Simulation summary

Task: estimate the PET-OMat-S (machine-learned potential) result for N5Nb3TaTi (space group P3m1) (remark: without LO-TO splitting).
Answer: ω_max(Γ) 646 cm⁻¹

Q: What does MACE-MPA-0 (machine-learned potential) give for BInNP (space group Pmc21) (remark: without LO-TO splitting)?
A: The ω_max(Γ) is 660 cm⁻¹.

Task: estimate the r²SCAN+D3(BJ) result for γ-InSe (space group R3m) (-3% uniaxial strain along [1-100]) (remark: without LO-TO splitting).
Answer: ω_max(Γ) 232 cm⁻¹
Measurements on unstrained InSe (gamma (layered), R3m) find a highest zone-centre phonon of 227 cm⁻¹ (Raman).

Task: estimate the HSE06 result for MgTiZn2 (space group Fm-3m) (remark: without LO-TO splitting).
Answer: ω_max(Γ) 270 cm⁻¹

Q: What does HSE06 give for NaO8SbW2 (space group I-4) (remark: without LO-TO splitting)?
A: The ω_max(Γ) is 932 cm⁻¹.

Q: What does GGA-PBEsol give for HfN2Zn (space group I-42d) (remark: without LO-TO splitting)?
A: The ω_max(Γ) is 739 cm⁻¹.

Q: What does LDA give for HgSeSn (space group Cmme) ((001) in-plane biaxial strain of +2%, no out-of-plane cell relaxation) (remark: without LO-TO splitting)?
A: The ω_max(Γ) is 138 cm⁻¹.

Task: estimate the HISS result for Cu2YZr (space group Fm-3m) (remark: doubtful; without LO-TO splitting).
Answer: ω_max(Γ) 193 cm⁻¹

Q: What does GGA-PBEsol give for AlMoTi2 (space group Fm-3m) (remark: without LO-TO splitting)?
A: The ω_max(Γ) is 339 cm⁻¹.

Q: What does PET-OMAD-S (machine-learned potential) give for N2TaY (space group R-3m) (remark: without LO-TO splitting)?
A: The ω_max(Γ) is 543 cm⁻¹.

Task: estimate the PET-OMAD-S (machine-learned potential) result for LaNiSb (space group F-43m) (remark: without LO-TO splitting).
Answer: ω_max(Γ) 154 cm⁻¹

Q: What does GGA-PBEsol give for FeRuTaZn (space group F-43m) (remark: without LO-TO splitting)?
A: The ω_max(Γ) is 228 cm⁻¹.

Q: What does r²SCAN give for AuAg2 (space group C2/m) (-0.75% biaxial strain in the (001) plane) (remark: without LO-TO splitting)?
A: The ω_max(Γ) is 160 cm⁻¹.

Task: estimate the r²SCAN result for CaGeTe2 (space group R-3m) (at 4 GPa) (remark: without LO-TO splitting).
Answer: ω_max(Γ) 216 cm⁻¹

Task: estimate the GGA-PBEsol result for GeNi2Pd (space group P4/mmm) (remark: without LO-TO splitting).
Answer: ω_max(Γ) 275 cm⁻¹

Q: What does GGA-PBEsol give for CuGeHf (space group P63mc) (lattice parameters set to HfCuSn values) (remark: without LO-TO splitting)?
A: The ω_max(Γ) is 174 cm⁻¹.

Task: estimate the PET-OMAD-S (machine-learned potential) result for InGa3AlSb5 (space group R3m) (remark: without LO-TO splitting).
Answer: ω_max(Γ) 316 cm⁻¹

Q: What does GGA-PBEsol give for Au3NbSeTe3 (space group R3m) (remark: without LO-TO splitting)?
A: The ω_max(Γ) is 269 cm⁻¹.

Q: What does PET-MAD-S 1.6 (machine-learned potential) give for Hf5Pt3 (space group P-4m2) (+3% strain along [001], no Poisson relaxation) (remark: without LO-TO splitting)?
A: The ω_max(Γ) is 222 cm⁻¹.

Task: estimate the r²SCAN result for Al3As2Ga3Sb4 (space group P3m1) (remark: without LO-TO splitting).
Answer: ω_max(Γ) 340 cm⁻¹

Q: What does GGA-PBEsol give for RbHgAlF6 (space group P312) (on the lattice of RbHgGaF6) (remark: without LO-TO splitting)?
A: The ω_max(Γ) is 530 cm⁻¹.

Q: What does r²SCAN give for AsBiCaMgSr (space group Cmc21) (remark: without LO-TO splitting)?
A: The ω_max(Γ) is 264 cm⁻¹.

Q: What does r²SCAN give for HgSc2Se2Te2 (space group C2) (remark: without LO-TO splitting)?
A: The ω_max(Γ) is 280 cm⁻¹.

Task: estimate the r²SCAN result for YAl2S3 (space group P-3m1) (remark: without LO-TO splitting).
Answer: ω_max(Γ) 351 cm⁻¹